| Crystal | Space group | Case | Method | Remark | Result | experimental value |
|---|---|---|---|---|---|---|
| Cu3Sn | P63/mmc | +3% biaxial strain in the (11-20) plane | PET-MAD-S 1.6 (machine-learned potential) | - | lowest Γ-point phonon frequency excluding acoustic modes (imaginary reported as negative) 75.15 cm^-1 | - |
| Ca2AgO6I | R3, No. 146 | uniaxial [1-100] strain of +4.5%, laterally clamped | MACE-MPA-0+D3(BJ) (machine-learned potential) | - | strain energy 13.13 meV/atom; longitudinal stress in uniaxial tension (+) or compression (−) 6.345 GPa | - |
| CsCl-type BaTe | - | under an applied pressure of 6 GPa | TASK | - | calculated band gap 1.56 eV | - |
| LuInSe2 | R3m, No. 160 | - | rVV10 | - | atomic volume 28.3 Å^3/atom | - |
| ZnSnP2 | P-4m2, No. 115 | under an applied pressure of 4 GPa | PET-OMat-S (machine-learned potential) | - | isotropic average of the lattice thermal conductivity tensor at 300 K 53.89 W m⁻¹ K⁻¹; lattice contribution to the thermal conductivity normal to the c axis at 300 K 55.93 W m⁻¹ K⁻¹; phonon thermal conductivity along the c-axis at 300 K 49.81 W m⁻¹ K⁻¹; directionally averaged lattice thermal conductivity at 300 K without isotope scattering 64.98 W m⁻¹ K⁻¹ | ZnSnP2 (I-42d) at ambient pressure: thermal conductivity = 4.2 W/(m K) (polycrystal, 300 K, flash thermal diffusivity) |
| Sn2SiS2Se4 | P3m1 | at 1 GPa | HSE06+D3 | - | lowest Γ-point phonon frequency excluding acoustic modes (imaginary reported as negative) 17.14 cm^-1 | - |
| EuLaPd2Sb2 | P-3m1, No. 164 | - | r²SCAN | - | net magnetic moment μ 1.13 Bohr magnetons per atom | - |
| Hg3STeSe | Cc | - | PET-MAD-S 1.6 (machine-learned potential) | - | isotropic aggregate V_S 1.312 km/s; Debye temperature from elastic wave velocities 141.3 K | - |
| NiAl3 | Cmcm, No. 63 | - | PBEsol | - | calculated band gap 0.00 eV | NiAl3 (Pnma): band gap = 0 eV (metallic, no gap) |
| Mg2PtSi | P63/mmc, No. 194 | lattice fixed to that of Mg2PtAl | r2SCAN+D3(BJ)-ATM | - | calculated band gap 0.00 eV | - |
| SrCaTe2 | R-3m | - | r²SCAN | - | lowest Γ-point phonon frequency excluding acoustic modes (imaginary reported as negative) 86.42 cm^-1; isotropic average of the lattice thermal conductivity tensor at 300 K 6.052 W m⁻¹ K⁻¹; lattice contribution to the thermal conductivity normal to the c axis at 300 K 5.928 W m⁻¹ K⁻¹; phonon thermal conductivity along the c-axis at 300 K 6.298 W m⁻¹ K⁻¹; directionally averaged lattice thermal conductivity at 300 K without isotope scattering 6.258 W m⁻¹ K⁻¹ | - |
| CaAg2Te2 | P-3m1, No. 164 | - | PBEsol | - | hole effective mass (harmonic mean over directions) 0.212 m_e; VRH shear modulus G 15.03 GPa; Young's modulus (Voigt–Reuss–Hill average) 41.04 GPa; elastic tensor component C11 76.59 GPa; elastic tensor component C12 40.96 GPa | - |
| CaIn2SnO6 | R3, No. 146 | (10-10) plane strained biaxially by -0.75% | PBEsol | - | lowest Γ-point phonon frequency excluding acoustic modes (imaginary reported as negative) 131.0 cm^-1; average electronic part of the relative permittivity 4.537; isotropically averaged refractive index n(λ → ∞) 2.130 | - |
| CsCdP | P63/mmc, No. 194 | - | r²SCAN | - | atomic volume 32.8 Å^3/atom | - |
| MgIr3 | Imm2, No. 44 | - | LDA | - | density of states N(E) averaged over approximately E_F ± 0.2 eV 0.456 states/eV per atom; average electron speed at the Fermi level 5.704 10⁵ m/s | - |
| K2Y2SeS3 | Cm, No. 8 | - | r²SCAN | - | average electronic part of the relative permittivity 4.492; isotropically averaged refractive index n(λ → ∞) 2.119 | - |
| PbHg2ZnS4 | Pmm2 | - | PBEsol | doubtful | hole effective mass (harmonic mean over directions) 1.078 m_e | - |
| Nb5VC6 | P-3m1 | - | HSE06 | doubtful: it includes the strain energy of another functional's geometry | formation energy from the elements -0.64 eV per atom | - |
| Au7Sn | Fm-3m, No. 225 | lattice fixed to that of Pt7Sn | WC | - | density of states N(E) averaged over approximately E_F ± 0.2 eV 0.293 states/eV per atom | - |
| Au2ZnGeTe4 | I-4 | - | PBEsol | - | elastic tensor component C44 25.47 GPa; Poisson's ratio (Voigt–Reuss–Hill average) 0.348; isotropic aggregate V_P 3.284 km/s; isotropic aggregate V_S 1.587 km/s; Debye temperature from elastic wave velocities 172.3 K | - |
| RbAu3S2 | P-3m1 | - | HSE06 | doubtful: two programs disagree under PBEsol | ⟨d_NN⟩ (S site, 3-fold coordination) 2.324 Å | - |
| Ca3Ag2Al | P4/mmm, No. 123 | - | HSE06 | without LO-TO splitting | highest Γ-point phonon frequency 212 cm^-1 | - |
| half-Heusler ZrNiGe | F-43m, No. 216 | (001) plane strained biaxially by +3% | GW (G0W0@HSE06) | - | calculated E_g (direct) 1.810 eV | - |
| Sc2MnNiAu8 | I4/mmm, No. 139 | - | r²SCAN | - | formation energy from the elements -0.46 eV per atom | - |